Computed values

formula, space group, experiment, method, remark, result
Nd3BiO6 (neodymium bismuth oxide), Ia-3, -, HSE, 4f levels left out, calculated smallest valence-to-conduction band separation at the same k-point 3.52 eV
Ba4InNbO8 (barium indium niobium oxide), Cmmm, -, HSE, -, calculated smallest valence-to-conduction band separation at the same k-point 4.80 eV; ρ_calc 6.39 g cm⁻³; energy above the convex hull of competing phases -36 meV atom⁻¹
Ca2Bi2O5 (calcium bismuth oxide), P-1, -, HSE, -, calculated smallest valence-to-conduction band separation at the same k-point 3.75 eV
La5AgSe8, I-4, -, HSE, -, calculated smallest valence-to-conduction band separation at the same k-point 2.33 eV
CaNb2O6, Pbcn, density = 4.76 g/cm³ (from XRD lattice parameters), HSE, -, calculated smallest valence-to-conduction band separation at the same k-point 5.54 eV; ρ_calc 4.71 g cm⁻³; energy above the convex hull of competing phases -34 meV atom⁻¹
ZrSnO4 (zirconium tin oxide), P2/c, -, HSE, -, calculated smallest valence-to-conduction band separation at the same k-point 5.42 eV
ZnBeO2 (zinc beryllium oxide), I-42d, -, r²SCAN, -, calculated smallest valence-to-conduction band separation at the same k-point 3.35 eV
La11V4O26 (lanthanum vanadium oxide), P-1, -, HSE, -, calculated smallest valence-to-conduction band separation at the same k-point 0.18 eV
chalcopyrite CdSnP2, -, "band gap = 1.17 eV (chalcopyrite, 298 K, direct)", HSE, -, calculated smallest valence-to-conduction band separation at the same k-point 1.15 eV
double perovskite Cs2AgAsCl6, -, -, HSE, -, calculated smallest valence-to-conduction band separation at the same k-point 3.24 eV
CdI2-type GeI2, P-3m1, band gap = 2.59 eV (optical measurement), HSE, -, calculated smallest valence-to-conduction band separation at the same k-point 2.61 eV
HgZnTeSe, R3m, -, r2SCAN+rVV10, -, calculated smallest valence-to-conduction band separation at the same k-point 0.12 eV
cubic Na3SbSe4, I-43m, -, r2SCAN+rVV10, -, calculated smallest valence-to-conduction band separation at the same k-point 1.37 eV
SrSm2O4, Fd-3m, -, HSE, 4f levels left out, calculated smallest valence-to-conduction band separation at the same k-point 5.17 eV
Ga2Te5 (gallium telluride), I4/m, "Ga2Te5 (I4/m): smallest direct gap = 1.36 eV (film, optical absorption corrected for scattering)", r2SCAN+rVV10, -, calculated smallest valence-to-conduction band separation at the same k-point 1.21 eV
NdBiO2Cl2, P4mm, -, r2SCANh, 4f levels left out, calculated smallest valence-to-conduction band separation at the same k-point 3.94 eV; calculated band gap including spin-orbit coupling 3.40 eV
ordered Hg0.75Cd0.25Te, P-43m, -, HSEsol, -, calculated smallest valence-to-conduction band separation at the same k-point 0.29 eV; calculated band gap including spin-orbit coupling 0.00 eV; ρ_calc 7.48 g cm⁻³; energy above the convex hull of competing phases 2 meV atom⁻¹
Y3CrO6 (yttrium chromium oxide), R-3, -, HSE, -, calculated smallest valence-to-conduction band separation at the same k-point 5.04 eV; calculated band gap including spin-orbit coupling 4.86 eV
Mg3Se2S, Cc, -, HSE, -, calculated smallest valence-to-conduction band separation at the same k-point 3.85 eV; calculated band gap including spin-orbit coupling 3.75 eV
NaPt2Se3 (sodium platinum selenide), P6_3mc, -, HSE, -, calculated smallest valence-to-conduction band separation at the same k-point 1.70 eV
La3GaSe6 (lanthanum gallium selenide), Cmc2_1, -, HSE, -, calculated smallest valence-to-conduction band separation at the same k-point 2.52 eV; calculated band gap including spin-orbit coupling 2.47 eV
Ga2GeSe, I-42d, -, HSE, -, calculated smallest valence-to-conduction band separation at the same k-point 1.10 eV; ρ_calc 5.03 g cm⁻³; energy above the convex hull of competing phases -1 meV atom⁻¹
LaTeI, Pmmn, -, HSE, -, calculated smallest valence-to-conduction band separation at the same k-point 2.65 eV
Cd3SbCl3, Pm, -, HSE, -, calculated smallest valence-to-conduction band separation at the same k-point 1.44 eV
ordered Hg0.2Cd0.8S, I-4m2, -, HSE, -, calculated smallest valence-to-conduction band separation at the same k-point 1.68 eV
Cu2MgSiS4, I-42m, "Cu2MgSiS4 (orthorhombic, Pmn21): band gap = 3.2 eV", HSE, -, calculated smallest valence-to-conduction band separation at the same k-point 3.02 eV
LiCdGaS3, Cm, -, HSE, -, calculated smallest valence-to-conduction band separation at the same k-point 2.88 eV; ρ_calc 3.64 g cm⁻³; energy above the convex hull of competing phases 26 meV atom⁻¹
Al3BN4, Cm, -, HSE, -, calculated smallest valence-to-conduction band separation at the same k-point 5.29 eV
Sr5Bi3N (strontium bismuth nitride), I4/mcm, -, HSE, -, calculated smallest valence-to-conduction band separation at the same k-point 1.08 eV
perovskite SrBiO3, -, -, HSE, -, calculated smallest valence-to-conduction band separation at the same k-point 2.03 eV
MgFe2PdO6 (magnesium iron palladium oxide), R3, -, HSE, -, calculated smallest valence-to-conduction band separation at the same k-point 2.72 eV
CaBe2P2 (calcium beryllium phosphide), P-3m1, -, HSE, -, calculated smallest valence-to-conduction band separation at the same k-point 2.18 eV